Computed values

According to HSE06, Cr1 Pd1 Pt1 Rh1 [Pm, No. 6] has a DOS within ~0.4 eV of E_F of 0.535 states/eV per atom and a highest spin magnetic moment among all atomic sites of 3.205 μ_B.
According to PET-OMat-S (machine-learned potential), Fe4 Sn2 U1 (100) [P42/mnm, No. 136] (10.6-Å-thick slab) has an E_surf of 1.16 J m-2.
At the r²SCAN level, Fe_Mn (site 1 of 2) in Mn3 Rh2 Se8 [C2/m, No. 12] (substituted fraction x = 1/6) (remark: not the ground state) shows a net spin magnetization integrated over the cell of 21 μ_B and a highest spin magnetic moment among all atomic sites of 4.452 μ_B.
According to LDA, V_Te^× in Pb2 Se1 Te1 [Pmm2, No. 25] (32-atom supercell) has a theoretical energy gap between occupied and unoccupied states of 0.000 eV.
At the OFR2 level, Au7 Pd4 (100) [P-1, No. 2] (9.6-Å-thick slab) shows a work function of 4.92 eV.
According to HSE06, NaIO3 [Pnma] has a cell volume per atom of 15.2 Å³/atom. In the lab, NaIO3 (Pnma) shows a volume of 14.94 Å³/atom (diffraction).
According to PBEsol, Rh6 Ta7 [R-3m, No. 166] has a theoretical band-gap energy of 0.00 eV.
According to PBEsol+U, Ti3ZrO8 [I-42m] has a theoretical band-gap energy of 2.79 eV.
At the SevenNet-0 (machine-learned potential) level, Ca_La^× in Ca1 La1 O6 Ti2 [R32, No. 155] (supercell size: 40 atoms, reference: pure elements) shows a formation enthalpy of 0.48 eV.
According to r²SCAN, V_Si^× (site 5 of 8) in Ge1 Si1 [R3m, No. 160] (48-atom supercell) has an avg. 1NN radial relaxation around the defect (+ outward, − inward) of -0.224 angstrom and a max. displacement of host atoms of 0.264 angstrom.
According to r²SCAN+D3(BJ), Ti2TaSi5Ge [P1] has a cell volume per atom of 14.1 Å³/atom.
At the PBEsol level, In_Zn in Hf1 Ti1 Zn2 [Fm-3m, No. 225] (substituted fraction x = 1/16) shows a DOS within ~0.4 eV of E_F of 0.643 states/eV per atom.
At the r²SCAN+rVV10 level, the (010) surface of Y3Sc2AlN6 [C2/m] (9.8 Å film) shows a theoretical band-gap energy of 1.30 eV.
At the SevenNet-0 (machine-learned potential) level, Ru_Ag in β-AgAlO2 (substituted fraction x = 1/8) shows an energy of substitution of 2.23 eV.
According to PBEsol+DMFT, the (010) surface of LaYCo2 [Amm2] (10.0 Å film) has a theoretical band-gap energy of 0.00 eV.
According to HSEsol, Ti4Pt3NiGe4 [R3m] has a theoretical largest energy gap near the Fermi level of 1.256 eV and a theoretical energy gap between occupied and unoccupied states of 1.256 eV.